Ru4Si7 (space group R3) / HSE / calculated bandgap energy: 0.00 eV
SmDyAl₂O₆ (space group Pmn2₁) / HSE (remark: 4f levels left out) / calculated bandgap energy: 6.89 eV
Tl2Mg3Te4 (space group P-3m1) / HSE / calculated bandgap energy: 0.00 eV
CuAlGe₂N₄ (space group Pc) / HSE / calculated bandgap energy: 2.47 eV
CuNbF8 (space group P2/c) / HSE / calculated bandgap energy: 3.73 eV
K12Cd6Te11 (space group Cm) / DD-RSH-CAM with spin-orbit coupling / calculated bandgap energy: 2.63 eV
LuBi(BO₃)₂ (space group R3̄) / G0W0 with spin-orbit coupling / calculated bandgap energy: 4.97 eV
La₆Cu₇ScO₁₄ (space group R3̄) / r2SCANh / calculated bandgap energy: 3.52 eV
BaAg2GeS4 (space group I-42m) / DD-RSH-CAM with spin-orbit coupling / calculated bandgap energy: 2.22 eV; vs experiment: band gap 2.12 eV (tetragonal)
LiAl₂SbTe₂ (space group I4̄m2) / HSE / calculated bandgap energy: 1.96 eV
Sc₂AlSiSe₄ (space group P3̄m1) / an optimally tuned hybrid with spin-orbit coupling / calculated bandgap energy: 1.27 eV
cadmium selenide (space group C2/m), nonmagnetic calculation / HSE / calculated bandgap energy: 0.73 eV; vs experiment: CdSe (phase not stated): band gap 1.74 eV (direct, approximate)
Cs₂₄Sn₇Sb₂Te₂₃ (space group P1) / HSEsol / calculated bandgap energy: 0.61 eV
Li₃In₁₇N₁₈ (space group Cm) / r2SCANh / calculated bandgap energy: 0.79 eV
Rb₃₁Ga(BF₄)₂Br₂₄Cl₆ (space group R3m) / r2SCAN+rVV10 / calculated bandgap energy: 4.38 eV
AgMg₂InS₄ (space group Pmn2₁) / HSE / calculated bandgap energy: 2.88 eV
Y3ScO4(O2)2 (space group C2/m) / r2SCAN+rVV10 / calculated bandgap energy: 3.47 eV
Pb12Ti11TcO35F (space group P1) / HSE / calculated bandgap energy: 2.71 eV
copper gallium oxide (space group P4̄m2) / HSE / calculated bandgap energy: 0.54 eV; vs experiment: CuGaO2 (Pna21): band gap 1.47 eV (powder, diffuse reflectance absorption edge)
Cu₂ZnSnTeSe₃ (space group Cm) / HSEsol / calculated bandgap energy: 0.57 eV
Sm(CN₂)Cl (space group P2₁/m) / HSE (remark: 4f levels left out) / calculated bandgap energy: 4.56 eV
Be7AlAsTe7 (space group Pmm2), start: r²SCAN / GW (G₀W₀@r2SCAN) / calculated bandgap energy: 2.95 eV
Cs₂PbW₃O₁₂ (space group P3̄c1) / HSE / calculated bandgap energy: 3.56 eV
BaSrTaNbO7 (space group Cm) / HSE / calculated bandgap energy: 3.24 eV
rock-salt zinc sulfide / HSE / calculated bandgap energy: 0.73 eV; vs experiment: ZnS (phase not stated): band gap 3.68 eV (300 K, direct)
Ra2Pa2O7 (space group Fd-3m) / HSE / calculated bandgap energy: 2.46 eV
Ge₃Ir₂Te₃ (space group R3̄) / HSE / calculated bandgap energy: 1.24 eV
CuPt₂Ru₂IrO₁₂ (space group Cmmm) / r²SCAN / calculated bandgap energy: 0.00 eV
NaLi₁₀Ca₄NbSi₄S₂₀ (space group I222) / HSE / calculated bandgap energy: 2.47 eV
ilmenite-type magnesium metastannate (space group R3̄) / HSE06+D3 / calculated bandgap energy: 4.76 eV; vs experiment: MgSnO3 (phase not stated): optical gap 3.38 eV (film, direct allowed, spray-deposited from 1:1 Mg:Sn solution, annealed at 500 C, Tauc plot)
HoPaO₄ (space group P4₂/mmc) / HSE (remark: 4f levels left out) / calculated bandgap energy: 4.28 eV
Sr3ZnTe4 (space group P-421c) / HSE / calculated bandgap energy: 2.35 eV